Calculated properties

At the PBEsol level, zinc replacing aluminum in Ca<sub>3</sub>Al<sub>2</sub>P<sub>4</sub> (C2/c) (1 in every 8 substituted) shows a calculated widest DOS gap near the Fermi level E<sub>F</sub> of 1.054 eV and a calculated occupied-unoccupied gap of 0.000 eV.

At the HLE17 level, a neutral yttrium antisite on the scandium site (site 3 of 5) in YSc<sub>5</sub>InN<sub>7</sub> (Cm) (periodic cell with 28 atoms) shows a calculated widest DOS gap near the Fermi level E<sub>F</sub> of 1.032 eV and a calculated occupied-unoccupied gap of 1.032 eV.

At the r2SCAN level, lanthanum replacing strontium in melilite-type Sr<sub>2</sub>CuSi<sub>2</sub>O<sub>7</sub> (1 in every 8 substituted) shows a calculated widest DOS gap near the Fermi level E<sub>F</sub> of 2.045 eV and a calculated occupied-unoccupied gap of 0.000 eV.

According to r2SCAN, silver replacing zinc (site 2 of 2) in MgZn<sub>4</sub>O<sub>5</sub> (Immm) (1 in every 20 substituted) (remark: doubtful) has a calculated widest DOS gap near the Fermi level E<sub>F</sub> of 0.993 eV. When Mg0.2Zn0.8O (wurtzite, P63mc) is measured, the band gap is 3.58 eV (film, 300 K, UV-Vis transmittance and reflectance).

According to r2SCAN, tantalum replacing tungsten in MoWO<sub>6</sub> (P4mm) (1 in every 4 substituted) has a calculated widest DOS gap near the Fermi level E<sub>F</sub> of 0.824 eV and a calculated occupied-unoccupied gap of 0.000 eV.

At the HISS level, sodium replacing magnesium in Mg<sub>6</sub>TiO<sub>8</sub> (Fm-3m) (1 in every 24 substituted) shows a calculated widest DOS gap near the Fermi level E<sub>F</sub> of 5.822 eV, a calculated occupied-unoccupied gap of 0.216 eV, a total spin magnetic moment of the cell of 1 μB and a largest single-site spin moment (m<sub>max</sub>) of 0.144 μB.

At the HSE06 level, monoclinic AgMnBr₃ (silver manganese bromide) (C2/m, monoclinic) shows a calculated widest DOS gap near the Fermi level E<sub>F</sub> of 3.332 eV, a calculated occupied-unoccupied gap of 3.332 eV and a largest single-site spin moment (m<sub>max</sub>) of 4.554 μB.

At the HSEsol level, In2GaAlSb4 (P-4m2) shows a calculated widest DOS gap near the Fermi level E<sub>F</sub> of 0.618 eV and a calculated occupied-unoccupied gap of 0.618 eV.